Calculated properties

crystal	space group	case	expt.	theory	remark	result
Li2 Pb1 Sn1	#123	-	-	SCAN	doubtful: the k-mesh, or the interpolation on it, may be too coarse	density of states N(E) averaged over approximately EF ± 0.2 eV 0.374 states/eV per atom; average Fermi velocity 10.74 10⁵ m/s
Nb1 O4 Zr1	#115	+0.75% biaxial strain in the (001) plane	-	PET-MAD-S 1.6 (machine-learned potential)	-	cell volume per atom 11.0 A^3/atom
Nb1 O10 Ta1 V2	#6	-	-	PET-OMAD-S (machine-learned potential)	-	lowest optical-branch frequency at the BZ center (negative for an imaginary mode) 11.33 cm⁻¹
palladium diphosphide (PdP2)	#15	-	-	LDA	-	cell volume per atom 16.1 A^3/atom
Mn	Im-3m	-	-	WC	-	density of states N(E) averaged over approximately EF ± 0.2 eV 2.065 states/eV per atom; average Fermi velocity 3.270 10⁵ m/s
GaSBr	-	sheet, on the lattice of CrSBr	-	PBEsol	-	IP 5.77 eV
MgSnAs2	R3m	-	-	PBE	doubtful	density of states N(E) averaged over approximately EF ± 0.2 eV 0.078 states/eV per atom
ordered W0.75Mo0.25S2	#187	-1.2% uniaxial strain along [0001]	-	GFN1-xTB (tight binding)	-	cell volume per atom 17.0 A^3/atom
γ-germanium nitride	#227	+1.5% biaxial strain in the (001) plane	-	PBEsol	-	lowest optical-branch frequency at the BZ center (negative for an imaginary mode) 136.3 cm⁻¹
MoCu	P4/nmm	on the lattice of TiCu	-	PBEsol	-	computed E_gap 0.00 eV
Ba1 O6 Pb1 Sn2	#123	-	-	MACE-MPA-0 (machine-learned potential)	without LO-TO splitting	ω_max(Γ) 664 cm⁻¹
Ba2 O1 Te1	#166	-	Ba2 O1 Te1 (P4/nmm): volume = 31.49 Å³/atom (200 K, diffraction)	SevenNet-0 (machine-learned potential)	-	cell volume per atom 31.6 A^3/atom
KNaLi2Se2	P4mm	-	-	PET-OMat-S (machine-learned potential)	-	bulk elastic modulus 23 GPa
ordered In0.25Ga0.75P	#160	+1.6% biaxial strain in the (11-20) plane	-	PBE	-	direction-averaged hole mass mh (harmonic mean) 0.213 m0
Au1 Fe1 Te2	#8	+1.5% uniaxial strain along [100]	-	PBEsol	-	density of states N(E) averaged over approximately EF ± 0.4 eV 0.915 states/eV per atom; maximum local spin moment 2.739 μ_B; E(ε) − E(0) 0.522 meV/atom; uniaxial tensile stress (negative in compression) 0.376 GPa
B1 Cr1 Mg1 O4	#37	-	-	PBE+U	-	enthalpy of formation -2.57 eV atom⁻¹
Br6 Sn1 Zn1	-	sheet	-	HSE06	-	computed E_gap 3.04 eV
Bi1 Ge1 Sb1 Te4	#119	-	-	PET-OMat-S (machine-learned potential)	-	cell volume per atom 33.2 A^3/atom
2H-silicon carbide	-	-	volume = 10.34 Å³/atom (diffraction)	PBE	-	cell volume per atom 10.5 A^3/atom
MgMnSiO4	Pnma	-	-	PBE+U	-	unit-cell parameter a 10.67 Å; lattice parameter b 6.195 Å; lattice parameter c 4.836 Å
Ni2 Pr1 Sb2	#139	-	-	PBE	not the ground state	cell volume per atom 20.6 A^3/atom
Ag2 K1 S4 Sb1	#121	-	-	PET-OMAD-S (machine-learned potential)	-	enthalpy of formation -0.37 eV atom⁻¹
sodium manganese dioxide (NaMnO2)	#2	-2% biaxial strain in the (001) plane	unstrained NaMnO2 (C2/m): volume = 10.70 Å³/atom (diffraction)	MACE-MPA-0+D3(BJ) (machine-learned potential)	-	cell volume per atom 10.8 A^3/atom
scandium niobate (ScNbO4)	#65	+2.4% biaxial strain in the (010) plane, other dimensions held	-	MACE-MPA-0 (machine-learned potential)	-	E(ε) − E(0) 22.19 meV/atom; ⟨σ∥⟩ (tension positive) 11.40 GPa
ordered Hg0.5Zn0.5Te	#156	-	-	MACE-MPA-0 (machine-learned potential)	-	cell volume per atom 33.2 A^3/atom
Cu3 Li1 Ni3 Sn1	#38	-2.4% biaxial strain in the (100) plane	-	LDA	-	density of states N(E) averaged over approximately EF ± 0.2 eV 0.457 states/eV per atom; E(ε) − E(0) 13.64 meV/atom; ⟨σ∥⟩ (tension positive) -8.344 GPa
ilmenite-type zinc metastannate	#148	+0.5% biaxial strain in the (10-10) plane	-	rigid-ion Morse (force field)	-	E(ε) − E(0) 0.446 meV/atom; ⟨σ∥⟩ (tension positive) 1.263 GPa
Al1 B3 P4	#115	-	-	RPBE	-	computed Eg (direct) 0.600 eV
CdCoF4	Cmmm	-	-	SevenNet-0 (machine-learned potential)	-	cell volume per atom 14.0 A^3/atom
Mo1 Se2 Te2 W1	#187	+1.2% biaxial strain in the (0001) plane	-	PBE	doubtful: it includes the strain energy of another functional's geometry	E(ε) − E(0) -12.93 meV/atom
hcp hafnium	#194	+2% uniaxial strain along [11-20]	unstrained Hf (hcp (A3), P63/mmc): a = 3.188, c = 5.044 Å (293 K); unstrained Hf (hcp, P63/mmc): density = 13.36 g/cm³	r2SCAN	-	unit-cell parameter a 3.193 Å; lattice parameter c 5.012 Å; mass per unit volume 13.22 g cm⁻³; average nearest-neighbor distance 3.115 Å; shortest Hf nearest-neighbour distance 3.115 Å; longest Hf–X distance (X = first-shell neighbor) 3.257 Å
Sb2 Se1 Te2	#160	-	Sb2 Se1 Te2 (R-3m): volume = 30.32 Å³/atom (302 K, diffraction)	PBE+D3(BJ)	-	cell volume per atom 29.5 A^3/atom